When MgWO4 (P2/c) is measured, the density is 6.89 g/cm³. We ran r²SCAN+U on huanzalaite (magnesium tungsten oxide) and found that its density is 6.89 g/cm³ and its E_hull (compound itself excluded from the hull) is -100 meV/atom.
We ran r²SCAN+rVV10 on a (110) slab of AgMg₂AlS₄ in #121 and found that its specific surface energy is 0.8 J m⁻².
In the lab, Sr3SiO5 (P4/ncc) shows a volume of 14.45 Å³/atom (diffraction). We ran r²SCAN on Sr3SiO5 in I4/mcm and found that its cell volume per atom is 14 Å3/atom.
We ran r²SCAN on ZrRh₆Ge₄ in #187 and found that its bulk elastic modulus is 210 GPa.
When Na₂CuO₂ in #71 is calculated with r²SCAN+DMFT at 600 K with no U on the anions, paramagnetic, from the conductivity under 0.5 eV (remark: as a metal, which may be false), the plasma energy ħω_p from σ1(ω) below 0.5 eV in dynamical mean-field theory is 2.07 eV.
When Mg2C3 in C2/m is calculated with r²SCAN, the lattice thermal conductivity κa at 300 K from r2SCAN BTE calculations is 15.38 W/(m·K), the phonon thermal conductivity along b at 300 K from r²SCAN Boltzmann transport calculations is 12.82 W/(m·K), the r2SCAN BTE lattice thermal conductivity along c at 300 K is 13.51 W/(m·K), the Λ at κ_cum/κL = 0.5 (r2SCAN phonon BTE, 300 K) is 21.1 nm, the lattice contribution to the thermal conductivity at 300 K (directional average, single isotope per element, r2SCAN + BTE) is 14.91 W/(m·K) and the 4ph scattering rate Γ_4ph normalised by the total rate for heat-carrying modes at 300 K (BTE with r2SCAN force constants) is 9.0 %.
We ran strained cells' stresses (r²SCAN+rVV10) on Bi₃AsTe₆ in #160 and found that its longitudinal elastic constant supplied to AMSET is 56 GPa.
When TiGeO3 in R-3 is calculated with r²SCAN+U+rVV10, the shear elastic modulus is 29 GPa and the elastic modulus (E) is 73 GPa.